Simulation summary

Within r²SCAN, of the electrons alone, at long wavelengths, Cs2PbHgI6 [I4/m] is found to have a birefringence of 0.046 and a refractive index of 2.404.
LiBa4Au2 [No. 166] was studied in r2SCAN meta-GGA, where its density equals 4.76 g/cm³ and its cohesive energy equals 2.79 eV/atom.
Experiment gives Na3BN2 (P21/c) a volume of 13.87 Å³/atom (diffraction). Within r²SCAN+rVV10, Na3BN2 [No. 12] is found to have a volume of 14 Å³/atom.
NaAl(SO4)2 (anhydrous sodium alum) [No. 1] (nonmagnetic calculation) was studied in r2SCAN meta-GGA, where its volume equals 12 Å³/atom.
CdSb2S3I2 [No. 12] was studied in r²SCAN+D4, where its holes' least distance to the next band, among the states near their edge equals 0.05 eV, its hole mass in the lightest direction equals 0.30 mₑ, its holes' distance to the next band at their edge equals 0.25 eV, its ratio of the heaviest to the lightest electron mass within the layers equals 13.5 and its electron mass in the lightest direction within the layers equals 0.17 mₑ.
NaCuO2 [C2/m] was studied in strained cells' levels (r²SCAN, without spin-orbit coupling), where its holes' deformation potential equals 1.0 eV.
Within isotropic Eliashberg theory in PBEsol, La2Yb [No. 71] is found to have a superconducting temperature by isotropic Eliashberg theory of 4.7 K.
ErGa3 [No. 221] was studied in r²SCAN, quasi-harmonic to first order, where its mean linear thermal expansion at 300 K by r2SCAN equals 18.4 10⁻⁶/K, its mean Grüneisen parameter at 300 K by r2SCAN equals 1.89 and its thermal pressure coefficient at 300 K by r2SCAN equals 4.13 MPa/K.
Within r2SCAN meta-GGA, NiZn [No. 141] is found to have a calculated band gap of 0.0 eV.
Sr2ZnN2 [No. 139] was studied in HSE06 hybrid DFT, where its assured density-of-states mass of the holes in HSE06 equals 2.10 mₑ, its least vertical distance from the electrons' band to the next, near its edge, in HSE06, up to 5 eV equals 1.48 eV, its mean mass of the heavier carrier in HSE06 equals 1.08 mₑ and its contrast between the electrons' and the holes' directions in HSE06 equals 28.7.
RaAl4 [No. 139] was studied in r2SCAN meta-GGA, where its density equals 4.49 g/cm³, its energy above competing phases equals -81 meV/atom, its cohesive energy equals 3.35 eV/atom and its states at Fermi level equals 0.23 per eV per atom.
Within r²SCAN+rVV10, zavaritskite (BiOF) [P4/nmm] is found to have a highest vibration at Γ, without the longitudinal shift of 541 cm⁻¹, a strongest Raman line between 120 and 400 cm⁻¹ of 174 cm⁻¹, a scattering efficiency of the strongest Raman line between 120 and 400 cm⁻¹ of 382.1 10⁻⁹ per cm and steradian, a scattering efficiency of all the Raman lines between 120 and 400 cm⁻¹, longitudinal ones aside of 524.1 10⁻⁹ per cm and steradian and a share of the strongest Raman line between 120 and 400 cm⁻¹ in the spectrum's area of 46 %.
Within r2SCAN meta-GGA, Cs2RbAlF6 [No. 225] is found to have a calculated least direct gap of 7.67 eV.
Na3Ag3P2 [No. 166] was studied in r²SCAN+rVV10, where its formation energy equals -0.3 eV/atom.
Within r²SCANh, Ca2AlVO6 [P21/c] is found to have a formation energy of -3.1 eV/atom.
ZrZnAl2 [I4/mmm] was studied in r2SCAN meta-GGA, where its volume equals 17 Å³/atom.